## A15 AuV3, (111)-plane biaxial strain: +0.75%
GGA-PBEsol results
density of states N(E) averaged over approximately EF ± 0.2 eV: 1.755 states/eV per atom
strain energy per atom: 1.084 meV atom⁻¹
avg. in-plane stress (+ = tension): 1.732 GPa

## Ga2PAs in P-4m2
GGA-PBEsol results
lowest zone-centre optic mode frequency (negative when imaginary): 70.09 cm-1

## BiAsSe3 in #11
GGA-PBEsol results
E_f: -0.21 eV/atom

## Ba2Hf2ZrO8 in C2/m
GW (G0W0@r2SCAN) results
calculated band-gap energy: 6.00 eV

## Al3Ir2Mn in #123, (110)-plane biaxial strain: -3.6%
WC results
total magnetic moment per atom: 0.24 Bohr magnetons per atom

## GaCo3Mn2 in #65
PET-OMat-S (machine-learned potential) results
V/N: 11.6 Å³/atom

## PdHCl6 in #12
rMS-RPBEl results
remark: doubtful: it includes the strain energy of another functional's geometry
E_f: -0.02 eV/atom

## coesite (silicon dioxide), (100)-plane biaxial strain: +1%
r2SCAN meta-GGA results
V/N: 11.6 Å³/atom
measured: unstrained SiO2 (C2/c): volume 11.45 Å³/atom (diffraction)

## Cu2InLaCa2Se6 in #6
GGA-PBEsol results
CBM effective mass: 0.23 m_0

## CsTiS2 in R3m
HSE06 hybrid DFT results
V/N: 24.4 Å³/atom

## C42H24N16O2 in #2
optB86b-vdW results
remark: doubtful: it includes the strain energy of another functional's geometry
E_f: 0.08 eV/atom

## CuLi4Br5 in #160, uniaxial strain ε = +2% along [11-20]
GGA-PBEsol results
V/N: 23.9 Å³/atom

## Ti2HfBa3O9 in #38, (010)-plane biaxial strain: -1.5%
HSE06 hybrid DFT results
calculated band-gap energy: 4.02 eV

## tantalum mononitride in #189
PET-MAD-S 1.6 (machine-learned potential) results
V/N: 11.5 Å³/atom
measured: volume 11.34 Å³/atom (diffraction)

## TaNi2LuO6 in #146
r2SCAN meta-GGA results
remark: doubtful
CBM effective mass: 3.67 m_0

## CdGeCl6 in R-3, on the lattice of CdSnCl6
GGA-PBEsol results
Hill shear modulus: 12.36 GPa
Hill Young's modulus EH: 29.88 GPa
single-crystal elastic constant C11: 28.44 GPa
single-crystal elastic constant C12: 4.22 GPa
single-crystal elastic constant C13: 12.56 GPa

## AlNi2Ca in #123
r2SCAN meta-GGA results
crystallographic density Dx: 5.039 g/cc
mean NN distance: 2.608 angstrom
cell parameter a: 3.025 angstrom
c-axis lattice parameter: 6.641 angstrom
mean bond length between the Ca site and its 14 nearest neighbours: 3.030 angstrom

## ordered In0.5Ga0.5As in #65
r2SCAN meta-GGA results
cell parameter a: 6.152 angstrom
cell length b: 14.84 angstrom
c-axis lattice parameter: 3.697 angstrom
crystallographic density Dx: 6.582 g/cc
mean NN distance: 2.814 angstrom
shortest distance between gallium and a neighbouring atom: 2.856 angstrom

## TaRb2Br6 in #225
BEEF-vdW results
lowest zone-centre optic mode frequency (negative when imaginary): 20.42 cm-1

## C8H6S2 in P21/c, -1.5% uniaxial strain along [001]
DD-r2SCANH results
calculated band-gap energy: 4.77 eV

## C10H16N2O8Pd in P1, at 0.5 GPa
rVV10 results
calculated smallest valence-to-conduction band gap at the same k-point: 2.577 eV

## Mg2InBi5 in I4/mmm
HSE06 hybrid DFT results
remark: doubtful
single-crystal elastic constant C11: 62.95 GPa
single-crystal elastic constant C12: 39.16 GPa

## Cr2Pt2AgAu3 in Fmmm
BEEF-vdW results
V/N: 17.0 Å³/atom

## CrMo6Ta in #65
vdW-DF2 results
V/N: 16.6 Å³/atom

## Ga6InSb5As2 in #160, (0001)-plane biaxial strain: -3%
SevenNet-0 (machine-learned potential) results
V/N: 28.0 Å³/atom

## AuFe4Ti5 in #123
r2SCAN meta-GGA results
density of states N(E) averaged over approximately EF ± 0.2 eV: 0.439 states/eV per atom

## LiCa in #221
LDA (VWN) results
density of states N(E) averaged over approximately EF ± 0.2 eV: 0.995 states/eV per atom
mean Fermi velocity ⟨vF⟩: 4.982 10⁵ m/s

## L21 Fe2MnSi, (001)-plane biaxial strain: +1%
r2SCAN meta-GGA results
density of states N(E) averaged over approximately EF ± 0.2 eV: 0.937 states/eV per atom
mean Fermi velocity ⟨vF⟩: 2.995 10⁵ m/s
spin polarization near the Fermi level: -33.48 %
max. atomic spin moment ms: 2.572 μB

## L12 TiPd3 in Pm-3m, -1.2% uniaxial strain along [111]
rSCAN results
V/N: 14.7 Å³/atom
measured: unstrained TiPd3 (Pm-3m): volume 13.94 Å³/atom (diffraction)

## CuNiRu in #44, under 10 GPa pressure
r2SCAN meta-GGA results
maximum first-shell bond length around nickel: 2.600 angstrom
ΔV/V0: -3.865 %

## C6H6B2F2O4 in #2
HSE06+D3 results
remark: doubtful
direction-averaged hole mass mh (harmonic mean): 3.781 m_0

## aluminium titanate in #58
SCAN results
remark: doubtful: it includes the strain energy of another functional's geometry
E_f: -3.30 eV/atom
measured: Al2TiO5 (Cmcm): formation enthalpy -2625.5 kJ/mol (298 K)